DFT results

NaCdAs (Pnma, #62) was studied in r²SCAN+rVV10, where its formation energy equals -0.5 eV/atom. TiBF (P-3m1) was studied in r²SCAN+rVV10, where its density equals 4.24 g/cm³, its energy above competing phases equals 76 meV/atom, its cohesive energy equals 6.17 eV/atom and its states at Fermi level equals 0.27 per eV per atom. Within r²SCAN+rVV10, HgPdF6 (R-3, #148) is found to have a magnetic moment of 0.0 μB/atom. ScNbS4 (P2, #3) was studied in r2SCAN, where its formation energy equals -1.5 eV/atom. Within r²SCAN+D4, LuSeF (Cmcm, #63) is found to have a magnetic moment of 0.0 μB/atom. Within PBE, from the optical spectrum, LiSrIn (Pnma, #62) (wavelength: 300, thickness: 10) is found to have a plasma energy of the free electrons of 1.80 eV. Within r²SCAN+rVV10, RbHgI3 (Ama2) is found to have a volume of 45 Å³/atom. VNiP (Pnma) was studied in r2SCAN, where its formation energy equals -0.8 eV/atom. Ga5Sn2As7I2 (Imm2, #44) was studied in HSE06, where its calculated band gap equals 1.6 eV. Rb2NbVO6 (C2/m) was studied in PBEsol, where its calculated band gap equals 3.0 eV. cubic scandium fluoride was studied in r2SCAN, where its volume equals 16 Å³/atom. Experimentally, it has a volume of 16.15 Å³/atom (300 K, diffraction). LaThPd2P2 (P-3m1, #164) was studied in r2SCAN, where its energy above competing phases equals 20 meV/atom and its states at Fermi level equals 0.56 per eV per atom. Within r2SCAN, LuYSb2 (R-3m, #166) is found to have a volume of 29 Å³/atom. Within Boltzmann equation in r²SCAN, NaTa(BO3)2 (R-3c, #167) (temperature: 300) is found to have a mean lattice thermal conductivity at 300 K by the Boltzmann equation in r2SCAN of 5.44 W/(m K), a lattice thermal conductivity in r2SCAN at 300 K in the worst direction of 2.21 W/(m K), a ratio of the lattice thermal conductivity in r2SCAN at 300 K in the best direction to that in the worst of 3.2, a mean width of the phonons, as a share of their frequency, in r2SCAN at 300 K of 2.8 % and a share of the lattice thermal conductivity that is tunnelling between modes at 300 K by the Boltzmann equation in r2SCAN of 7 %. Within r²SCAN+U, LiCuO (I4/mmm, #139) is found to have a density of 4.26 g/cm³ and an energy above competing phases of -7 meV/atom. ScRu2Si2 (P4/nmm, #129) was studied in r2SCAN, where its volume equals 16 Å³/atom. Within HSE06, KBa2NH2 (P-3m1, #164) is found to have a calculated least direct gap of 2.19 eV. Within r2SCAN, CaB2O3F2 (C2, #5) is found to have a formation energy of -3.1 eV/atom. Within r2SCAN, Cd(NO3)Br (P2_1, #4) is found to have an electronic permittivity by r2SCAN of 3.40. MnSiP (Aea2, #41) was studied in r2SCAN, where its magnetic moment equals 0.0 μB/atom. LiGeCl3 (R3c, #161) was studied in HSE06, where its calculated band gap equals 3.1 eV. KW4O8 (I4/m, #87) was studied in r2SCAN, where its spin polarisation of the current, negative for the minority spin equals 0.0 %, its lowest plasma frequency of any direction equals 0.45 eV, its highest plasma frequency of any direction equals 2.87 eV, its resistivity times mean free path equals 47.0 10⁻¹⁶ Ω m², its resistivity times mean free path, along the best axis equals 17.3 10⁻¹⁶ Ω m² and its resistivity times mean free path, along the worst axis equals 338.4 10⁻¹⁶ Ω m². Within HSE06, SnP2S6 (R3) is found to have a magnetic moment of 0.0 μB/atom. niobium trisulfide-I was studied in r²SCAN+D4, where its formation energy equals -1.0 eV/atom. PtPb4 (P4/nbm, #125) was studied in r²SCAN+rVV10, where its density equals 12.63 g/cm³, its energy above competing phases equals -35 meV/atom, its cohesive energy equals 3.86 eV/atom and its states at Fermi level equals 0.46 per eV per atom. Within r²SCAN+rVV10, CsCuTiSe3 (Cmc2_1, #36) is found to have a magnetic moment of 0.0 μB/atom. lead iodide (PbI2) (R3m, #160) was studied in DD-r²SCANH with spin-orbit coupling, where its calculated band gap equals 2.7 eV. When PbI2 (P-3m1) is measured, the band gap is 2.6 eV (300 K). alpha-barium dichromate was studied in r2SCAN, where its volume equals 16 Å³/atom. In experiments on it, the volume is 16.02 Å³/atom (diffraction). tellurium dioxide (TeO2) (Pbcn, #60) was studied in r2SCAN, where its density equals 5.54 g/cm³ and its cohesive energy equals 3.71 eV/atom. As measured, TeO2 (P41212) has a cohesive energy of 3.57 eV per atom (heats of formation). As measured, TeO2 (paratellurite, P41212) has a density of 5.9 g/cm³ (single crystal, 293 K). antimony sulfobromide (SbSBr) (Pnma, #62) was studied in r²SCAN+D4, where its magnetic moment equals 0.0 μB/atom. LiGaSiO4 (I-4) was studied in HSE06, where its volume equals 12 Å³/atom. In the lab, LiGaSiO4 (R3) shows a volume of 11.64 Å³/atom (diffraction). Within r2SCAN, Zr2InC MAX phase is found to have a volume of 18 Å³/atom.